Simulation summary

Y3AuZn2 (P4/mmm) | MACE-MPA-0 (machine-learned potential) | V/N 23.1 A^3/atom
Li5CuO4 (C2/m), -1% equibiaxial strain in (100) | r2SCAN | V/N 9.2 A^3/atom
WNi6Zn (P4/mmm) | r2SCAN+rVV10 | V/N 11.2 A^3/atom
Ba2SiF8 (C2/m) | r2SCAN+D3(BJ) | V/N 16.4 A^3/atom
Ni5Ge (P2/m) | HSE06 (remark: doubtful: the cells may be in different spin or electronic states, so their differences needn't come from the stated change) | V/N 11.2 A^3/atom
Ge2Sn3 (Imma) | GFN1-xTB (tight binding) | V/N 29.4 A^3/atom
CdZn3SeS2Te (Cm) | r2SCAN | V/N 23.9 A^3/atom
Cs4AuCuAs2 (C2/m), uniaxial strain ε = -0.75% along [100] | r2SCAN+rVV10 | V/N 34.4 A^3/atom
KYS2 (R3m) | BLYP | V/N 27.6 A^3/atom; vs experiment: KYS2 (R-3m): volume 25.54 Å³/atom (293 K, diffraction)
Ba2CoSi (R3m) | PET-OMat-S (machine-learned potential) | V/N 33.7 A^3/atom
CSi3 (R-3m) | PBEsol | V/N 14.2 A^3/atom
LiBeP (P63/mmc) | r2SCAN | V/N 11.6 A^3/atom; vs experiment: LiBeP (P4/nmm): volume 13.15 Å³/atom (diffraction)
NOClF4 (I4cm), at 4.5 GPa | HSE06+D3 | V/N 12.4 A^3/atom
InAg2Sb (Pmmm) | r2SCAN (remark: doubtful: it relaxed to a cell whose proportions differ from the given one's by over 8%) | V/N 23.3 A^3/atom
Ag2PbGeCl6 (R3) | PBEsol | V/N 25.7 A^3/atom
Mg3Zr2TiPd6 (Immm) | r2SCAN | V/N 16.7 A^3/atom